SCAN+rVV10 predicts that AuCuAl2Se4 (space group I-4, No. 82) has a formation energy from the elements of -0.62 eV/atom.
EAM (force field) predicts that CuAl2-type Zr2Ni has a cell volume per atom of 17.8 Å³/atom. In the lab, Zr2Ni (I4/mcm) shows a volume of 18.32 Å³/atom (diffraction).
hybrid DFT (HSE06) predicts that SrAgZnGe2 (space group I-4m2, No. 119) has a calculated band gap E_g of 0.00 eV.
hybrid DFT (HSE06) gives MgCdHg2Se4 (space group Pm, No. 6) (at the lattice parameters of MgCdHg2S4) (remark: doubtful: a control may not isolate what it is meant to, or may not be quite as described) a calculated band gap E_g of 1.48 eV.
DFT (r2SCAN) predicts that AlCo3Ge2 (space group P6/mmm) (on the lattice of SnCo3Ge2) has a ⟨d_NN⟩ of 2.426 angstrom and a mean distance between the aluminum site and the 6 closest atoms of 2.561 angstrom.
DFT (PBEsol) gives Sc3InBi2O4 (space group Amm2, No. 38) a DOS near E_F (about ±0.4 eV) of 0.155 states/eV per atom, an arithmetic mean of the Voigt and Reuss shear moduli of 27.69 GPa, a VRH Young's modulus of 73.33 GPa, a maximum zone-centre vibrational frequency of the computational cell of 666.9 cm-1, a polycrystalline Poisson's ratio ν (Hill average) of 0.324 and a polycrystalline longitudinal elastic wave velocity v_l of 3.912 km s⁻¹.
HLE17 predicts that Cd2Pb3S2Te3 (space group R3m, No. 160) has a hole effective mass (harmonic mean over directions) of 0.456 m0.
HSE06+D3(BJ) predicts that ZrSe5 (space group Cmcm, No. 63) has a formation energy from the elements of -0.78 eV/atom.
DFT (r2SCAN) gives SnSi7 (space group P-4m2, No. 115) (+1% (001) biaxial strain) an a-axis length of 3.979 angstrom, a lattice constant c of 11.10 angstrom, a mass density of 2.978 g/cm³, a ⟨d_NN⟩ of 2.405 angstrom, a minimum first-shell distance around Sn of 2.551 angstrom and a d_max from Sn to its first coordination shell of 2.551 angstrom.
SCAN+rVV10 gives InAl4N5 (space group R-3m) a conduction-band effective mass of 0.54 m0.
DFT (PBEsol) gives Zn2TiO4 (space group Pbam, No. 55) (remark: doubtful: two programs disagree under PBEsol) a formation energy from the elements of -2.12 eV/atom. When Zn2TiO4 (Fd-3m) is measured, the formation enthalpy is -1650 kJ/mol (298 K, experimental value quoted from Kubaschewski's tables).
DFT (PBEsol) predicts that Au2AgZn4 (space group R-3m, No. 166) has a calculated band gap E_g of 0.00 eV.
LAK predicts that HfZrNiS4 (space group Cm, No. 8) (-1% (001) biaxial strain) has a calculated lowest direct bandgap of 0.309 eV.
MACE-MPA-0 (machine-learned potential) predicts that Cs2ThBr2Cl3I (space group Fmm2) has a maximum zone-centre vibrational frequency of the computational cell of 264.5 cm-1.
r2SCAN+D4 predicts that CdAl4P4S (space group R3m, No. 160) has a cell volume per atom of 21.1 Å³/atom.
DFT (r2SCAN) predicts that Ca6Si2O (space group Fm-3m, No. 225) has a lowest Γ-point phonon frequency excluding acoustic modes (imaginary reported as negative) of -69.12 cm-1.
DFT (PBEsol) predicts that Ti4Pt4SnSi3 (space group P-43m, No. 215) (remark: doubtful) has a direction-averaged optical dielectric constant of 18.66 and a directionally averaged long-wavelength refractive index of 4.320.
DFT (PBEsol) gives Sc2InN3 (space group I4/mmm) (at 20 GPa) a cell volume per atom of 10.7 Å³/atom.
DFT (PBEsol) predicts that Cs2Y2MgCdSe6 (space group Amm2, No. 38) has a cell volume per atom of 30.5 Å³/atom.
AM05+SOC gives TaAg2Al3 (space group P4mm, No. 99) a DOS near E_F (about ±0.2 eV) of 0.442 states/eV per atom.
DFT (r2SCAN) predicts that CsKAg2O4 (space group C2, No. 5) (-3% (001) biaxial strain) has a d_max from Ag to its first coordination shell of 2.017 angstrom and a (001) out-of-plane strain of 0.967 %.
WC predicts that Pd4Zn2CdSn (space group P4/mmm, No. 123) has a DOS near E_F (about ±0.2 eV) of 0.391 states/eV per atom.
evGW@r2SCAN predicts that chalcopyrite ZnSnAs2 (space group I-42d, No. 122) (+1% (001) biaxial strain) has a calculated band gap E_g of 0.55 eV. As measured, unstrained ZnSnAs2 (chalcopyrite, I-42d) has a band gap of 0.73 eV (300 K).
hybrid DFT (HSE06) predicts that Mg2Hg2SSe3 (space group P3m1, No. 156) (-3% (10-10) biaxial strain) (remark: without LO-TO splitting) has an ω_max(Γ) of 358 cm-1.